DFT results

VFeB$_8$ (P2/m, monoclinic) by GGA-PBEsol -> average volume per atom 7.3 Å^3/atom
Sn8S3Se5 (C2/m) by PW91 -> average volume per atom 27.3 Å^3/atom
Ag$_2$InSn (P3m1, trigonal), -0.8% biaxial strain in the (0001) plane by GGA-PBEsol -> average volume per atom 20.8 Å^3/atom
Sb2Se3 (C2/m) by PBE+D3 -> average volume per atom 27.9 Å^3/atom [experiment: Sb2Se3 (Pnma): volume 26.92 Å³/atom (diffraction)]